Simulation summary

compound	space group	case	lab value	functional	remark	result
orthorhombic BaIPPb	Pmm2	same cell size and shape as BaPbAsI	-	HSE06	-	calculated Eg^dir 1.234 eV
L10 CuNi	P4/mmm	+2% axial strain in the [100] direction	-	PET-MAD-S 1.6 (machine-learned potential)	-	average volume per atom 10.9 A^3/atom
orthorhombic Al7CoTi4	Imm2	-4.5% biaxial strain in (001), no Poisson relaxation	-	PBE	-	⟨dNN⟩ 2.637 Å; shortest Ti–neighbor distance in the first coordination shell 2.633 Å; longest Ti–X distance (X = first-shell neighbor) 2.956 Å
trigonal ordered WS0.5Se0.5Te	P3m1	-	-	GW (G₀W₀@PBE)	-	calculated Eg^dir 1.468 eV
GeSi2N4	P21/m	-	-	PET-OMat-S (machine-learned potential)	-	average volume per atom 11.3 A^3/atom
rhombohedral CoCu4Pt	R-3m	-	-	r2SCAN	-	magnetic moment 0.35 μB/atom
B1 BaSe	-	P = 0.5 GPa	-	PBE+D3(BJ)	-	effective mass of electrons 0.39 m_0
tetradymite-type Sb2SeTe2	-	-	volume 30.32 Å³/atom (302 K, diffraction)	PBE+D3(BJ)	-	average volume per atom 29.7 A^3/atom
GeIn2STe3	-	sheet	-	PBE	-	N(E) within ~0.2 eV of EF 0.269 states/eV per atom
orthorhombic O5Ta2	Pbam	-	O5Ta2 (Amm2): band gap 4.0 eV (powder, diffuse reflectance)	PBEsol	-	calculated Eg^dir 2.938 eV
TiTaNb2Co4	Amm2	-0.8% uniaxial strain along [001]	-	PET-MAD-S 1.6 (machine-learned potential)	-	average volume per atom 13.6 A^3/atom
InAgO	Cmme	-	-	PBE+D3	-	calculated Eg 0.00 eV
trigonal ordered SnS1.5Se0.5	P-3m1	same cell size and shape as Mo2S3Se	-	r²SCAN+D3(BJ)	-	N(E) within ~0.4 eV of EF 0.340 states/eV per atom
monoclinic AlN6Sc5	C2/m	under biaxial strain of -2% in the (001) plane	-	PBE	-	strain energy 13.77 meV per atom; direction-averaged in-plane stress σip (positive for tension) -9.929 GPa
α-Sn	Fd-3m	-	bulk modulus 42.6 GPa (α (diamond cubic))	PBEsol	-	compression modulus 42 GPa
vacancy-ordered double perovskite Br6Cs2Pd	-	-	-	PBEsol	doubtful	harmonic mean of the directional hole effective masses 1.181 m_0
orthorhombic Au3InO2	Pmma	-	-	r2SCAN	doubtful	ΔHf -0.16 eV atom⁻¹
trigonal ordered TaW0.5Mo0.5Se4	P3m1	under biaxial strain of +3% in the (0001) plane	-	LDA	doubtful	N(E) within ~0.4 eV of EF 0.361 states/eV per atom
orthorhombic Ba3O9Ti2Zr	Pmm2	-1% axial strain in the [001] direction	-	r2SCAN	doubtful	harmonic mean of the directional hole effective masses 1.331 m_0
LiInPI	R3m	at 1 GPa	-	PBEsol	-	relative volume variation -3.301 %
CuScO2	R-3m	on the lattice of CuInO2	-	PBE	-	⟨dNN⟩ 1.966 Å; average nearest-neighbor distance at the 6-coordinate Sc site 2.197 Å
trigonal Al2InN3	P-3m1	+2% biaxial strain in (0001), no Poisson relaxation	-	PBEsol+D3	-	effective mass of electrons 0.33 m_0
monoclinic ordered Sn0.125Si0.875C	Pm	under biaxial strain of +0.75% in the (001) plane	-	PBE	-	average volume per atom 11.3 A^3/atom
orthorhombic Al3As2P	Cmc21	+3% axial strain in the [010] direction	-	PBEsol	-	harmonic mean of the directional hole effective masses 0.331 m_0; strain energy 6.756 meV per atom; σ_uniaxial (tensile > 0) 3.308 GPa